- Ti-Fe compound Ti4Fe (I4/m), biaxial ε_∥ = +0.8%, (001) plane: PBEsol volume 15.0 Å^3/atom
- Ta-W-Ti compound TaWTi (Amm2): PBEsol (remark: without LO-TO splitting) maximum zone-center phonon frequency (no LO-TO splitting) 249 cm-1
- La-Rh-Ni-Ga compound LaRhNiGa2 (I-4m2): PBEsol K_0 110 GPa
- Cd2Mg3ZnO6 (cadmium magnesium zinc oxide) (P1): MACE-MPA-0 (machine-learned potential) min. optical phonon freq. at Γ (imag. as negative) 72.17 cm-1
- KO2F2 (C2/m): PBEsol calculated band gap 0.00 eV
- Ba2Zn2SnAs (P-6m2): r2SCAN ρ 5.633 g/cm^3, mean nearest-neighbour (NN) spacing 2.945 Å, a 4.549 Å, length of lattice vector c 9.856 Å, average nearest-neighbor distance at the 3-coordinate Zn site 2.626 Å
- NbSrNO2 (P4mm): r2SCAN calculated band gap 1.90 eV [expt.: NbSrNO2 (alloy, I4/mcm): band gap 1.9 eV (optical absorption edge)]
- AgHg2InSe4 (silver mercury indium selenide) (I-42m), biaxial ε_∥ = -3%, (001) plane: HISS calculated band gap 0.74 eV
- RbLaIn2Cl6 (rubidium lanthanum indium chloride) (R3), biaxial ε_∥ = +0.8%, (10-10) plane: r2SCAN strain energy per atom 0.043 meV per atom, average in-plane stress (tensile positive) 0.026 GPa
- Ba2RhNbO6 (barium rhodium niobium oxide) (Fm-3m): PBEsol+DMFT largest screened d-shell local moment in the paramagnetic phase 0.005 Bohr magnetons, maximum equal-time d-shell moment 1.382 Bohr magnetons
- H4SnN2F2 (C2/m): vdW-DF3-opt2 (remark: doubtful: it includes the strain energy of another functional's geometry) ΔH_f -1.04 eV/atom
- Mo-Cr-Fe compound Mo2Cr3Fe (R-3m), -3% [11-20] uniaxial strain: PET-OMat-S (machine-learned potential) (remark: without LO-TO splitting) maximum zone-center phonon frequency (no LO-TO splitting) 384 cm-1
- SnHgAg2S2TeSe (P1): LDA calculated band gap 0.00 eV
- Zn4MgTe2Se3 (P1): PBEsol conduction-band effective mass 0.10 m0
- Sc3C2 (P-3m1), at 10 GPa: PBEsol DOS within ~0.2 eV of E_F 0.365 states/eV per atom
- Mg2CdZnTe4 (magnesium cadmium zinc telluride) (P-4m2), at 1.5 GPa: r2SCAN static relative permittivity 8.6
- BaSr3H4As4 (Imm2): HSE06 conduction-band effective mass 0.55 m0
- rutile IrO2, +2% [110] uniaxial strain: SCAN DOS within ~0.2 eV of E_F 0.484 states/eV per atom
- GaAlIn2P3As (Cm), biaxial ε_∥ = -1%, (010) plane: MACE-MPA-0+D3(BJ) (machine-learned potential) volume 23.3 Å^3/atom
- Re-Rh-Al compound ReRh2Al3 (P4/mmm): HSE06 calculated band gap 0.00 eV
- Ga2Al2AsBi3 (P3m1): rev-vdW-DF2 (remark: doubtful: it includes the strain energy of another functional's geometry) ΔH_f 0.03 eV/atom
- Ac4N2Se3 (C2/m): TM ΔH_f -1.82 eV/atom
- Sr2MnPbTe4 (strontium manganese lead telluride) (P2/m): PBEsol conduction-band effective mass 0.59 m0
- In-Cu-Ag compound In2CuAg (Pm): PBEsol calculated band gap 0.00 eV
- Ag-Ta-W-Mo compound AgTaWMo (Pm): HSE12s calculated band gap 0.00 eV
- AuMg3Zn2 (Amm2): r2SCAN DOS within ~0.2 eV of E_F 0.221 states/eV per atom
- Cs2KRuH6 (cesium potassium ruthenium hydride) (Fm-3m): r2SCAN+SOC calculated band gap 0.00 eV
- IrPS (P213): HLE17 calculated band gap 2.11 eV
- Sr2Cu3O5 (strontium copper oxide) (Cmmm): LDA volume 12.6 Å^3/atom
- TaN (tantalum nitride) (P63/mmc): HSE06 volume 10.6 Å^3/atom [expt.: volume 9.89 Å³/atom (diffraction)]
- CaP (calcium phosphide) (C2/m), lattice parameters set to BaP values: PBEsol DOS within ~0.2 eV of E_F 0.067 states/eV per atom
- V6AlSb (vanadium aluminum antimonide) (Pm-3): WC (remark: doubtful: it includes the strain energy of another functional's geometry) ΔH_f -0.16 eV/atom